Calculated properties

1. 1T-SiTe2 in P-3m1, Se substituting for Si, 5.56% Se: mTASK (remark: doubtful: the k-mesh, or the interpolation on it, may be too coarse) mean density of states in a window of roughly ±0.4 eV centred on EF 0.223 states/eV per atom
2. LaIrNi2 in R3m, (11-20) surface, 4.2 Å film: LDA E_vac − EF 4.34 eV
3. tetragonal SrTiO3 in I4/mcm, Mn(Ti) defect, site fraction 1/8: r2SCAN cell parameter a 5.500 Å, c 7.795 Å, mean dopant-site bond length (CN = 6) 1.911 Å, ΔV/V (per-atom volumes) -1.065 %
4. hexagonal YbNiAl in P-62m, (10-10) surface, d_slab = 5.7 Å: r2SCAN E_vac − EF 2.95 eV
5. trigonal Ag2CuAl9 in P-3, neutral Cu(Ag) defect, periodic cell with 36 atoms: r2SCAN avg. 1NN radial relaxation around the defect (+ outward, − inward) -0.056 Å, largest displacement of a host atom 0.084 Å
6. monoclinic ScVO4 in C2/c, Ti(Sc) defect, site fraction 1/4: HSE06 computed gap between the highest occupied and lowest unoccupied levels 1.892 eV, cell spin magnetic moment 1 μB, largest on-site spin moment 0.700 μB
7. double perovskite MgLa2GeO6, neutral V(O) defect, 30-site supercell, all Δμ = 0 relative to the elemental phases: r2SCAN energy of formation 5.56 eV
8. CrRuIrGa, slab cut parallel to the (110) plane, thickness ≈ 10 Å, V substituted for the outermost Cr: PBEsol avg. NN distance rNN 2.502 Å, separation of the outermost nuclei along the surface normal 9.071 Å, substituent–host nearest-neighbor distance in the film 2.479 Å
9. tetragonal RhNiZn2 in P4/mmm, neutral Zn(Rh) defect, 32-site supercell, all Δμ = 0 relative to the elemental phases: PBEsol energy of formation 0.87 eV
10. triclinic GaPOS3 in P1, Cl(O) defect, Cl doping level: 25%: PBEsol cell spin magnetic moment 1 μB, largest on-site spin moment 0.220 μB
11. tetragonal BeHgGeSe4 in I-4: PBEsol+D3(BJ) computed widest DOS gap near the Fermi level EF 0.816 eV, computed gap between the highest occupied and lowest unoccupied levels 0.816 eV
12. cubic CaYAgIn in F-43m, Pb(In) defect, site fraction 1/8: r2SCAN substitution energy -0.42 eV
13. La2PdCu3Ge4 in P-4m2, neutral Ge-on-Cu antisite (5-fold site), 30-atom cell, from the pure elements: PBEsol energy of formation 0.45 eV
14. cubic TiCu2Al in Fm-3m, In(Al) defect, site fraction 1/8: vdW-DF2 mean density of states in a window of roughly ±0.4 eV centred on EF 0.492 states/eV per atom
15. Sn3GeSe4 in Cmc21: rev-vdW-DF2 volume 26.4 Å3/atom
16. tetragonal ordered CdSn0.5Ge0.5As2 in I-42m, (100) surface, d_slab = 8.8 Å: HSE06 conduction band minimum below the vacuum level 4.78 eV
17. orthorhombic Cs2Li2HfSe4 in C222, neutral Li(Hf) defect, periodic cell with 36 atoms: BLYP (remark: doubtful: the moment doesn't fit the electron count, so bands are partly filled on this k-mesh) cell spin magnetic moment 2.523 μB, largest on-site spin moment 0.602 μB
18. tetragonal Ru4Ir4Co in I4/mmm: vdW-DF2 (remark: doubtful: it includes the strain energy of another functional's geometry) formation energy 0.17 eV/atom
19. cubic V3Fe in Pm-3n, Mn(Fe) defect, site fraction 1/8: HSE06 mean density of states in a window of roughly ±0.4 eV centred on EF 0.569 states/eV per atom
20. rhombohedral LaFeSi2 in R-3m, (11-20) surface, d_slab = 7.8 Å: AM05 (remark: doubtful) magnetic moment 0.18 μB/atom
21. orthorhombic MoP in Pnma: PBEsol volume 14.2 Å3/atom [measured: MoP (P-6m2): volume = 14.35 Å³/atom (diffraction)]
22. monoclinic Zr10IrSb5 in C2, Ta(Zr) defect (site 4 of 6), site fraction 1/20: HSE06 substitution energy 1.24 eV
23. rhombohedral InGeTe3 in R-3, free-standing 2D crystal, 1 monolayer: r2SCAN+D3(BJ) (remark: doubtful) CBM effective mass 0.42 m₀
24. rhombohedral Ge2Si5C5Sn2 in R3m: r2SCAN cell parameter a 3.425 Å, c 60.63 Å